Within hybrid DFT (HSE06), NaRb₂TlI₆ (R3̄) is found to have a calculated smallest direct gap of 1.264 eV.

LiAg₃ZrSe₄ (P4̄3m) was studied in r²SCAN+SOC, where its calculated smallest direct gap equals 1.957 eV.

Within DFT (LDA), In₅P₄Sb (I4̄) (remark: doubtful: the gap is so narrow that the bands may be crossed or inverted) is found to have a calculated smallest direct gap of 0.092 eV.

Na2TlSbSe4 (I-42m) (on the lattice of Na2TlPSe4) was studied in hybrid DFT (HSE06), where its calculated smallest direct gap equals 2.505 eV.

Within revTPSS, MgCdSTe (P3m1) is found to have a calculated smallest direct gap of 0.881 eV.

Within B3LYP, orthorhombic tridymite (SiO₂) (C222₁) is found to have a calculated smallest direct gap of 7.640 eV. In experiments on SiO2 (P42/mnm), the optical gap is 8.75 eV (single crystal, 290 K, optical absorption threshold).

TiSiO4 (Cmmm) (+1.5% shear strain between [010] and [001]) was studied in EV93, where its calculated smallest direct gap equals 1.266 eV.

Within GW (G0W0@r²SCAN), KNaTl₂I₄ (P2/m) (ε_[100] = +3%, uniaxial) is found to have a calculated smallest direct gap of 4.444 eV.

Within GW (G0W0@PBEsol), AgHS (Aem2) (-0.75% biaxial strain in the (100) plane) is found to have a calculated smallest direct gap of 3.660 eV.

Within hybrid DFT (HSE06), HgSn₄S₅ (R3̄m) is found to have a calculated smallest direct gap of 0.208 eV.

InGa₂AlP₄ (P3m1) was studied in hybrid DFT (HSE06), where its calculated smallest direct gap equals 1.861 eV.

MgHgO₂ (R3̄m) (ε_[0001] = +1.2%, uniaxial) was studied in TASK, where its calculated smallest direct gap equals 3.204 eV.

AgInCl₃Br (P1) was studied in GW (G0W0@HSE06), where its calculated smallest direct gap equals 5.201 eV.

SiSe₂ (I4̄2d) (keeping the SiS₂ lattice) was studied in GW (G0W0@HSE06), where its calculated smallest direct gap equals 2.772 eV.

Within DFT (r2SCAN), InAl₂NP₂ (P3m1) is found to have a calculated smallest direct gap of 0.392 eV.

InAl₃P₂As₂ (P4̄m2) (ε_[110] = -1%, uniaxial) was studied in GLLB-SC, where its calculated smallest direct gap equals 2.322 eV.

Within CAM-B3LYP, GeHfO₄ (Cmmm) is found to have a calculated smallest direct gap of 6.530 eV.

PbCd₂ZnSe₄ (Pm) ((001)-plane biaxial strain: +1.2%) was studied in DFT-PBEsol, where its calculated smallest direct gap equals 1.176 eV.

Ca₃Ga₂O₆ (I4/mmm) (pressurized to 3 GPa) was studied in GW (G0W0@PBEsol), where its calculated smallest direct gap equals 4.381 eV.

Within HSE12, Li₃Ta₂BiO₉ (P3̄m1) is found to have a calculated smallest direct gap of 4.335 eV.

Within hybrid DFT (HSE06), thortveitite (Sc2Si2O7) (C2/m) (+3% biaxial strain in the (100) plane) is found to have a calculated smallest direct gap of 6.191 eV, an energy relative to the unstrained cell of 17.39 meV/atom and a mean in-plane stress, positive in tension of 8.001 GPa.

NaIrSSe (R3m) was studied in DFT-PBEsol, where its calculated smallest direct gap equals 0.807 eV.

Within hybrid DFT (HSE06), Sr₂AuO₂Br (R3̄m) (keeping the Sr₂AgO₂Br lattice) is found to have a calculated smallest direct gap of 4.019 eV.

Within TASK, CdThBr₆ (C2/m) is found to have a calculated smallest direct gap of 4.508 eV.

Within TASK, Cd₂Pb₂S₃Se (Pmm2) is found to have a calculated smallest direct gap of 2.321 eV.

HfZr2O6 (Cm) was studied in CAM-B3LYP, where its calculated smallest direct gap equals 9.093 eV.

Within HSE06+D3(BJ), ZnN₆ (P2₁/c) ((100)-plane biaxial strain: +1%) is found to have a calculated smallest direct gap of 5.347 eV.

Within HISS, gamma-TeO₂ (P2₁2₁2₁) is found to have a calculated smallest direct gap of 5.100 eV. In the lab, TeO2 (alpha-TeO2 (paratellurite), P41212) shows a smallest direct gap of 3.79 eV (powder, diffuse reflectance spectroscopy).

Within r²SCAN+D3(BJ), CdI2-type SiS2 (P-3m1) (at 4.5 GPa) is found to have a calculated smallest direct gap of 2.374 eV.

Within DD-r²SCANH, Ca₂CuInS₄ (I4̄2m) is found to have a calculated smallest direct gap of 2.643 eV.

K₅H₄F (R3̄m) (applied [0001]–[112̄0] shear of +3.6%) was studied in r²SCAN0, where its calculated smallest direct gap equals 5.730 eV.

CsGeO₆I (P312) (keeping the RbGeO₆I lattice) was studied in WC, where its calculated smallest direct gap equals 2.055 eV.